Calculated properties

crystal; space group; system; method; remark; result; observed
C6 Mo1 Si4 Zr1; Pmm2; -; WC; -; calculated band-gap energy 0.00 eV; -
Ba4 Bi1 O1 Sb1; I4mm; -; DFT (PBEsol); -; elastic-constant Debye temperature T_D 180.5 K; -
Ti1 Zn3; P63/mmc; -; DFT (PBEsol); -; DOS within ~0.2 eV of E_F 0.491 states/eV per atom; -
Cs2BaH4; I4/mmm; -; DFT (PBEsol); -; elastic-constant Debye temperature T_D 153.5 K; -
As3 Ga3 In1 P1; Pm; -; DFT (PBEsol); -; calculated smallest valence-to-conduction band gap at the same k-point 0.344 eV; -
Cl6 Cs1 Sn1 Y1; P312; under biaxial strain of -1.5% in the (0001) plane; mBEEF; -; cell volume per atom 37.5 A^3/atom; -
ZrWCoSi2; I-4m2; -; hybrid DFT (HSE06); doubtful; "elastic stiffness c44 92.51 GPa; ν_VRH 0.293; v_L (polycrystal) 5.955 km/s; v_t (polycrystal) 3.222 km/s; elastic-constant Debye temperature T_D 430.9 K"; -
Al4 Co1 Cu2 Ir1; Cmm2; -; DFT (r2SCAN); -; E_f -0.54 eV atom⁻¹; -
Fe2 Ga1 Mn1; Fm-3m; -; DFT (r2SCAN); "not the ground state; doubtful"; lowest zone-centre optic mode frequency (negative when imaginary) 169.5 cm^-1; -
WMoGa; I4mm; on the lattice of TaMoGa; DFT (LDA); -; calculated band-gap energy 0.00 eV; -
TiCu2Al; Fm-3m; -3% uniaxial strain along [110]; vdW-DF2; -; cell volume per atom 14.4 A^3/atom; unstrained TiCu2Al (Fm-3m): volume = 13.66 Å³/atom (diffraction)
Nb1 O10 P2 Sb1; P4mm; -; AM05; doubtful: it includes the strain energy of another functional's geometry; excess enthalpy over a mechanical mixture of P4/nmm NbPO5 and P4/nmm SbPO5 3.559 meV per atom; -
La1 Pt4 Zn1; Cmmm; -; DFT (r2SCAN); without LO-TO splitting; highest-frequency Γ mode without LO–TO splitting 236 cm^-1; -
Ge2 Sn1; P-3m1; under biaxial strain of -1% in the (0001) plane; hybrid DFT (HSE06); -; "DOS within ~0.2 eV of E_F 0.021 states/eV per atom; strain energy per atom 2.340 meV per atom; average in-plane normal stress (+ tensile, − compressive) -1.436 GPa"; -
K2SrOsO6; Fm-3m; -; DFT (PBEsol); doubtful; directionally averaged hole effective mass (harmonic mean) 2.723 m0; -
Ag1 F2 Na1; P21/m; uniaxial strain ε = +1% along [100]; CHGNet 0.3.0 (machine-learned potential); -; "strain energy per atom 0.171 meV per atom; uniaxial stress σ (positive in tension) 0.339 GPa"; -